{"formula": "Rb₂K₂AuICl₂", "sg": "P2/m, No. 10", "xc": "r2SCAN+SOC", "volume per atom [Å^3/atom]": 38.8}
{"formula": "KInC₂O₆", "sg": "R3̄, No. 148", "xc": "vdW-DF2", "volume per atom [Å^3/atom]": 13.8}
{"formula": "CdHg₃TeSSe₂", "sg": "Amm2, No. 38", "xc": "DFT (LDA)", "volume per atom [Å^3/atom]": 28.5}
{"formula": "K₂OsO₂Br₃Cl", "sg": "Fmm2, No. 42", "xc": "MS0", "volume per atom [Å^3/atom]": 27.0}
{"formula": "WO₃", "sg": "P4/nmm, No. 129", "xc": "DFT-PBEsol", "volume per atom [Å^3/atom]": 13.9, "measured": "volume = 13.83 Å³/atom (diffraction)"}
{"formula": "Ag4Cl3Br", "sg": "Pm-3m", "xc": "DFT-r2SCAN", "volume per atom [Å^3/atom]": 22.1}
{"formula": "Zr₂InN", "sg": "R3̄m, No. 166", "xc": "DFT-PBEsol", "volume per atom [Å^3/atom]": 17.0}
{"formula": "CsCaH₂F", "sg": "P4/mmm, No. 123", "xc": "PET-MAD-S 1.6+D3(BJ) (machine-learned potential)", "volume per atom [Å^3/atom]": 18.7}